DFT results

According to DFT (r2SCAN), WO3 (#129) has an electronic permittivity by r2SCAN of 5.86. In experiments on WO3 (P21/c), the electronic permittivity is 5 (300 K).
According to r2SCAN linear response, mean field, MnCuKSe2 (#66) (transition: Néel) has a mean-field Néel temperature by linear response of 941 K.
At the r2SCAN+rVV10 level, CuNiC2N4 (#14) shows a density of 4.24 g/cm³, an energy above competing phases of 172 meV/atom, a cohesive energy of 5.31 eV/atom and a states at Fermi level of 0.04 per eV per atom.
According to DFT (r2SCAN), LaCuOSe (P4/nmm) has a volume of 18.1 Å³ per atom. As measured, LaCuOSe (P4/nmm) has a volume of 18.19 Å³/atom (diffraction).
At the DFT (r2SCAN) level, GaCuGe2N4 (#7) shows a formation energy of -0.19 eV per atom.
According to r2SCAN+U, Ta2NiO6 (#14) has a volume of 11.4 Å³ per atom. In experiments on Ta2NiO6 (P42/mnm), the volume is 11.33 Å³/atom (diffraction).
According to r2SCAN+rVV10, FeOBr (#14) has a formation energy of -1.18 eV per atom.
According to DFT (r2SCAN), PbPt2Mg2 (#127) has a density of 11.66 g/cm³, an energy above competing phases of 135 meV/atom, a cohesive energy of 4.11 eV/atom and a states at Fermi level of 0.35 per eV per atom.
According to DFT (r2SCAN), Cu2Zr7Te2 (#44) has a bulk modulus of 107 GPa.
At the DFT (r2SCAN) level, CuRb2F6 (#139) shows a density of 3.85 g/cm³ and a cohesive energy of 3.40 eV/atom.
At the r2SCAN+U level, CeCrOsO6 (P312) shows a formation energy of -2.38 eV per atom.
According to r2SCAN+rVV10, Na3ScCl6 (P21/c) has a net magnetic moment of 0.00 μB per atom.
At the DFT (PBE) level, PbSe (#63) shows a formation energy of -0.52 eV per atom. Measurements on PbSe (cubic, Fm-3m) find a formation enthalpy of -100 kJ/mol (298 K).
According to r2SCAN+rVV10, InMgSe2 (#82) has a density of 4.11 g/cm³, an energy above competing phases of 212 meV/atom and a cohesive energy of 3.31 eV/atom.
According to DFT (r2SCAN), Mn6NiZnC2 (Fm-3m) has a formation energy of -0.07 eV per atom.
According to DFT (r2SCAN), PdF2 (I41/amd) has a volume of 15.0 Å³ per atom. As measured, PdF2 (P42/mnm) has a volume of 13.87 Å³/atom (diffraction).
At the r2SCAN linear response, mean field level, CsCoO2 (I-42d) (transition: Néel) shows a mean-field Néel temperature by linear response of 855 K.
At the r2SCAN+U level, RuCrCl6 (#189) (remark: the magnetic order is undecided) shows a largest atomic moment of 2.72 μB and a magnetisation of 0.00 T.
According to DFT (r2SCAN), TlPdLu (#189) has a formation energy of -0.66 eV per atom.
According to r2SCAN+U, Ca2FeClF6 (P4/mmm) has a net magnetic moment of 0.00 μB per atom.
At the DFT (r2SCAN) level, Mg5N2S2 (#166) shows a calculated least direct gap of 2.79 eV.
At the DFT (PBE) level, Sn2Ni2Tb (#11) shows a formation energy of -0.49 eV per atom.
At the r2SCAN+rVV10 level, ReK2Br6 (#87) shows a shear modulus of 7 GPa and a Young's modulus of 18 GPa.
According to DFT (r2SCAN), PbGeO3 (#148) has a density of 6.01 g/cm³ and a cohesive energy of 4.67 eV/atom. As measured, PbGeO3 (phase not stated) has a density of 6.54 g/cm³ (single crystal).